DFT results

| Crystal | Symmetry | System | Theory | Remark | V/N [Å3/atom] | measured |
|---|---|---|---|---|---|---|
| AgCuAl | R3m | - | GGA-PBE | - | 15 | - |
| ordered VW0.5Mo0.5S4 | No. 187 | under uniaxial strain of +2% in the [1-100] direction | PBE+D3(BJ) | - | 17 | - |
| Ti6GaAs | P-6m2 | +2% biaxial strain in the (0001) plane | GGA-PBEsol | - | 16 | - |
| In2GeSiO7 | Cm | - | MACE-MPA-0 (machine-learned potential) | - | 13 | - |
| Co3Fe | No. 221 | - | GGA-PBE | not the ground state; doubtful | 11 | - |
| ordered Pb3Hg0.5Zn0.5Se4 | No. 10 | - | GFN1-xTB (tight binding) | - | 25 | - |
| LaGdV2O8 | No. 119 | - | MACE-MPA-0 (machine-learned potential) | - | 15 | - |
| PbSiO3 | Pm-3m | - | MACE-MPA-0 (machine-learned potential) | - | 11 | PbSiO3 (P2/c): volume = 14.79 Å³/atom (diffraction) |
| TaTiSi2 | No. 65 | - | DFT-LDA | - | 15 | - |
| orthorhombic ZnGeN2 | Pna21 | -1.5% biaxial strain in the (100) plane | PET-OMat-S (machine-learned potential) | - | 12 | unstrained ZnGeN2 (Pna21): volume = 11.40 Å³/atom (diffraction) |
| ordered Ga0.5Al0.5As0.5Sb0.5 | No. 160 | - | PBE+D3 | - | 27 | - |
| ordered Zr0.5Ti0.5O2 | No. 119 | (001) biaxial strain, ε = -1% | r²SCAN | - | 13 | - |